* ordered Mg$_{0.2}$Hg$_{0.2}$Zn$_{0.6}$Te [R3m, no. 160]: DFT-PBEsol (remark: without LO-TO splitting) ω$_{max}$(Γ) 278 cm^-1
* Ta2V3Fe [R-3m]: PET-OMat-S (machine-learned potential) (remark: without LO-TO splitting) ω$_{max}$(Γ) 390 cm^-1
* tantalum tetratelluride [P4/mcc, no. 124], +3.38% shear strain between [110] and [001]: BEEF-vdW (remark: without LO-TO splitting) ω$_{max}$(Γ) 172 cm^-1
* platinum [R$\bar{3}$m, no. 166]: DFT-r2SCAN (remark: without LO-TO splitting) ω$_{max}$(Γ) 158 cm^-1
* Pt1 Ta4 [Fmmm, no. 69]: DFT-HSE06 (remark: without LO-TO splitting) ω$_{max}$(Γ) 175 cm^-1
* ordered ZnZr$_{0.5}$Ti$_{0.5}$O$_3$ [R3, no. 146]: rigid-ion Morse (force field) (remark: without LO-TO splitting) ω$_{max}$(Γ) 844 cm^-1
* BaFe2PAs [I4mm], -0.75% uniaxial strain along [100]: DFT-PBEsol (remark: without LO-TO splitting) ω$_{max}$(Γ) 425 cm^-1
* Ba4Ag [Pm-3m]: DFT-PBEsol (remark: without LO-TO splitting) ω$_{max}$(Γ) 113 cm^-1
* N1 Ni1 Si1 Sr1 [P4/nmm, no. 129]: DFT-PBEsol (remark: without LO-TO splitting) ω$_{max}$(Γ) 913 cm^-1
* LaScPt2Zn [I-4m2], +1.5% biaxial strain in the (001) plane: DFT-HSE06 (remark: without LO-TO splitting) ω$_{max}$(Γ) 236 cm^-1
* Cu1 Ni2 Sn1 [I$\bar{4}$m2, no. 119]: PET-OMat-S (machine-learned potential) (remark: without LO-TO splitting) ω$_{max}$(Γ) 225 cm^-1
* Ag1 Hf1 Pd1 Sn1 [F$\bar{4}$3m, no. 216], on the lattice of HfPdAgAl: PET-OMat-S (machine-learned potential) (remark: without LO-TO splitting) ω$_{max}$(Γ) 160 cm^-1
* N3 Nb3 P1 Ta1 [Cm, no. 8]: DFT-PBEsol (remark: without LO-TO splitting) ω$_{max}$(Γ) 547 cm^-1
* Ag1 Se2 Y1 [P2$_1$2$_1$2$_1$, no. 19]: DFT-PBEsol (remark: without LO-TO splitting) ω$_{max}$(Γ) 225 cm^-1
* C2 Cr1 N4 Nb4 V1 [Cm, no. 8], -1.5% biaxial strain in the (100) plane: DFT-PBEsol (remark: without LO-TO splitting) ω$_{max}$(Γ) 734 cm^-1
* La1 Si1 Zn3 [P4mm, no. 99]: DFT-PBEsol (remark: without LO-TO splitting) ω$_{max}$(Γ) 313 cm^-1
* Ca3 N3 Ta1 [Cmcm, no. 63]: MACE-MPA-0 (machine-learned potential) (remark: without LO-TO splitting) ω$_{max}$(Γ) 746 cm^-1
* Al3 Cu1 Ni2 [Cmmm, no. 65]: HSE12s (remark: without LO-TO splitting) ω$_{max}$(Γ) 338 cm^-1
* vanadium disulfide [P6$_3$/mmc, no. 194]: HSE06+D3(BJ) (remark: without LO-TO splitting) ω$_{max}$(Γ) 479 cm^-1 [experiment: VS2 (P-3m1): highest zone-centre phonon 390 cm⁻¹ (powder, 5 K, far-infrared absorption in a CsI pellet)]
* Ge1 Rh1 Ru1 Ti1 [F$\bar{4}$3m, no. 216], on the lattice of MnRuRhGe: vdW-DF2 (remark: without LO-TO splitting) ω$_{max}$(Γ) 209 cm^-1
* niobium arsenide [I4$_1$md, no. 109], +2% biaxial strain in the (110) plane: CHGNet 0.3.0 (machine-learned potential) (remark: without LO-TO splitting) ω$_{max}$(Γ) 181 cm^-1 [experiment: NbAs (I41md): highest zone-centre phonon 268 cm⁻¹ (at room temperature, by Raman spectroscopy, on a single crystal)]
* Sc3CuAl2 [P4/mmm]: DFT-PBEsol (remark: without LO-TO splitting) ω$_{max}$(Γ) 290 cm^-1
* MgCN2 [P63/mmc], +6.75% shear strain between [1-100] and [0001]: DFT-r2SCAN (remark: without LO-TO splitting) ω$_{max}$(Γ) 2282 cm^-1
* Fe3 Mg1 Sn2 [P6/mmm, no. 191]: DFT-r2SCAN (remark: doubtful; without LO-TO splitting) ω$_{max}$(Γ) 329 cm^-1